At the PBE level, NaTl-type LiCd (Fd3̄m) shows a volume of 19 Å³ per atom.
According to SevenNet-l3i5 (machine-learned potential), Pb₂CGe (P4̄m2) has a volume of 26 Å³ per atom.
At the PBEsol level, B₂AlP₃ (P3m1) shows a volume of 14 Å³ per atom.
According to SevenNet-l3i5 (machine-learned potential), IrPd₂NiGe₂ (P4̄m2) has a volume of 15 Å³ per atom.
Experiment gives YN (Fm-3m) a volume of 14.65 Å³/atom (diffraction). According to PBE, rock-salt YN (Fm3̄m) has a volume of 15 Å³ per atom.
At the PET-OMat-S (machine-learned potential) level, CoNi (R-3m) shows a volume of 11 Å³ per atom.
At the PET-OMat-S (machine-learned potential) level, Ni₂InBi (Pmn2₁) (+3.6% uniaxial strain along [010]) shows a volume of 18 Å³ per atom.
According to PBE, Hg₃SSeTe (P3m1) has a volume of 31 Å³ per atom.
At the PET-MAD-S 1.6 (machine-learned potential) level, MgZn₂O₃ (Cmc2₁) (+3% biaxial strain in the (001) plane) shows a volume of 12 Å³ per atom.
According to PBE, ordered Hf₀.₇₅Ti₀.₂₅N (Cmmm) has a volume of 11 Å³ per atom.
Measurements on unstrained TiO2 (P42/mnm) find a volume of 10.41 Å³/atom (diffraction). According to MACE-MPA-0 (machine-learned potential), TiO₂ (P3₁21) (+1.6% uniaxial strain along [1-100]) has a volume of 20 Å³ per atom.
At the rigid-ion Morse (force field) level, TiSi₂O₆ (C2) (at 5 GPa) shows a volume of 13 Å³ per atom.
In experiments on NiO (Fm-3m), the volume is 9.12 Å³/atom (diffraction). At the vdW-DF2 level, NiO (P4/nmm) shows a volume of 12 Å³ per atom.
According to PET-OMAD-S+D3(BJ) (machine-learned potential), HfGe₃O₈ (Cmmm) has a volume of 10 Å³ per atom.
Experimentally, unstrained Bi2Pd (I4/mmm) has a volume of 24.46 Å³/atom (diffraction). At the PBE+D3(BJ) level, Bi₂Pd (I4/mmm) (-2.4% biaxial strain in the (001) plane) shows a volume of 24 Å³ per atom.
At the CHGNet 0.3.0+D3(BJ) (machine-learned potential) level, Cs2LiMoF6 (Fm-3m) shows a volume of 17 Å³ per atom.